Simulation summary

At the AM05 level, tetragonal pentamolybdenum trisilicide shows a heat of formation of -0.49 eV atom⁻¹. Experimentally, Mo5Si3 (I4/mcm) has a formation enthalpy of -0.4011 eV/atom (298 K, Knudsen effusion).
At the DFT (LDA) level, NdB6 (neodymium hexaboride) (Pm-3m) shows a unit-cell parameter a of 4.077 Å. As measured, NdB6 (Pm-3m) has a = 4.125 Å (polycrystal).
At the AM05 level, ZnSe (zinc monoselenide) (remark: without LO-TO splitting) shows a maximum zone-center phonon frequency (no LO-TO splitting) of 205 cm^-1. As measured, it has a highest zone-centre phonon of 207 cm⁻¹ (zincblende, Raman scattering).
According to PBE+D3, rhombohedral titanous fluoride (R-3c) has an average volume per atom of 15.2 Å3/atom. When TiF3 (R-3c) is measured, the volume is 14.53 Å³/atom (diffraction).
At the B3LYP level, cubic BaSnO3 (Pm-3m) shows a polycrystalline shear modulus G of 95.1 GPa, an E_iso of 234 GPa, an aggregate Poisson's ratio of 0.232, an elastic stiffness constant C11 of 264 GPa, an elastic stiffness constant C12 of 86.8 GPa and an elastic stiffness constant C13 of 86.8 GPa. As measured, BaSnO3 (Pm-3m) has a shear modulus of 99.9 GPa (ceramic, 298 K, 95% dense), a Young's modulus of 244 GPa (cubic, ceramic) and a Poisson's ratio of 0.221 (polycrystal, 95% dense, ultrasonic pulse-echo).
According to DFT-PBEsol, cadmoselite (cadmium(II) selenide) (remark: the highest polar mode's) has a TO phonon frequency at Γ of 169 cm^-1. Experiment gives it a zone-centre TO phonon of 172 cm⁻¹ (wurtzite, single crystal, E1).
At the RPBE level, chalcopyrite zinc silicon diphosphide (I-42d) shows a heat of formation of -0.32 eV atom⁻¹. Measurements on it find a formation enthalpy of -123.9 kJ/mol.
At the HSE06+D3 level, 1T-zirconium disulphide shows an average volume per atom of 21.4 Å3/atom.
At the B3LYP level, Ni3P (trinickel phosphide) (I-4) shows a magnetization M of 0.00 μ_B/atom.
At the PBE+D3 level, SbSeI (antimony selenide iodide) (Pnma) (remark: the highest polar mode's) shows a TO phonon frequency at Γ of 206 cm^-1.
At the HSEsol level, rock-salt SmTe (Fm-3m) (4f electrons in the valence) shows a computed direct gap E_g^dir of 0.55 eV. Experiment gives it a band gap of 0.63 eV (cubic, 4f-5d transition).
According to rev-vdW-DF2, chalcopyrite AISe has a computed VBM–CBM gap of 0.00 eV. In experiments on it, the band gap is 1.18 eV.